Simulation summary

[r2SCAN+U] Sr₅Ca₃Mn₇TiO₂₄ (Cm, no. 8): net magnetic moment μ = 0.07 Bohr magnetons per atom
[r²SCAN] Rh₃Se₄ (P1̄, no. 2): C24 = 24.0 GPa, C25 = 4.2 GPa, C26 = 5.0 GPa, C34 = 2.0 GPa, C35 = -21.7 GPa, C36 = 5.2 GPa
[r²SCAN] LaScW₂C₃ (Cm, no. 8): plasma frequency = 2.64 eV, root mean square (RMS) electron velocity on the Fermi surface = 4.52 ×10⁵ m/s, ρ0 × λ = 33.4 ×10⁻¹⁶ Ω m², minimum plasma frequency = 1.90 eV, maximum plasma frequency = 3.01 eV, ρλ along the most favorable axis = 26.4 ×10⁻¹⁶ Ω m²
[r²SCAN] ordered CaPd₂Sb₀.₅As₁.₅ (P4̄m2, no. 115): optical absorption per unit volume of a small spherical particle in water between 400 and 700 nm = 29 μm²/μm³, optical absorption per unit volume of a small spherical particle in water between 700 and 1350 nm = 5.4 μm²/μm³
[HSE] Nb₃TeCl₇ (P3̄m1, no. 164): calculated direct gap Eg^dir = 1.57 eV, calculated SOC-corrected band gap = 1.57 eV, calculated minimum direct band gap with spin-orbit coupling = 1.57 eV
[r²SCAN] VCr₄Al (P4/mmm, no. 123): Cr–Cr nearest-neighbor distance = 2.52 Å, minimum vanadium–chromium bond distance d_min = 2.60 Å, minimum chromium–aluminum bond distance d_min = 2.64 Å
[r2SCAN+rVV10 shifted to the HSE06 gap] Ca2MgSn3Te6 (C2/m): real part of the refractive index at 589 nm with the electric field 25° off the a axis = 4.38, refractive index n for 589 nm light polarised at 39° to the c axis = 4.60, nb(589 nm) = 4.72
[r²SCAN] MnSn₂ (I4/mcm, no. 140): V/N = 21.1 Å³ per atom; vs observed: volume = 20.13 Å³/atom (diffraction)
[r2SCAN+rVV10] ordered LaSe₁.₇₅S₀.₂₅ (P1, no. 1): lanthanum 5d occupation number per atom = 1.8, lanthanum 4f occupation number per atom = 0.2, occupied La 4f band center relative to the valence band maximum = -2.07 eV, selenium 4p occupation number per atom = 4.4, occupied Se 4p band center relative to the valence band maximum = -2.90 eV, sulfur 3p occupation number per atom = 4.7
[r2SCAN shifted to the HSE06 gap] Rb₂LaGaO₄ (I4̄, no. 82): ordinary refractive index at 589 nm = 1.78, refractive index along the c axis at 589 nm = 1.75
[r2SCAN shifted to the HSE06 gap] Cs2BO2(OH) (Pnma): refractive index in the long-wavelength limit = 1.62, electronic dielectric constant = 2.62, RI at 589 nm = 1.64, double refraction at long wavelengths = 0.037, 589 nm birefringence = 0.039, Abbe's number = 55
[r²SCAN] GaHfTe (P4/nmm, no. 129): ρ × λ (worst axis) = 36.8 ×10⁻¹⁶ Ω m²
[r²SCAN] Ag₅Au₁₂Ga₂ (C2/m, no. 12): Ga-site Vzz = -4.04 ×10²¹ V/m², gallium electric field gradient (EFG) asymmetry parameter = 0.50, absolute value of eQV_zz/h at the gallium nucleus = 16.7 MHz, highest-frequency Ga NQR line = 8.70 MHz
[r²SCAN] BaFeN₃ (Pmc2₁, no. 26): me* = 1.50 m₀
[r²SCAN] Zr₅Mn₄In (P4/mmm, no. 123): reflectivity for light of wavelength 450 nm = 49 %, reflectivity for light of wavelength 550 nm = 52 %, reflectivity for light of wavelength 633 nm = 56 %, reflectivity for light of wavelength 650 nm = 56 %
[r²SCAN] UOs₃ (Pm3̄m, no. 221): U-site Vzz = 0.00 ×10²¹ V/m²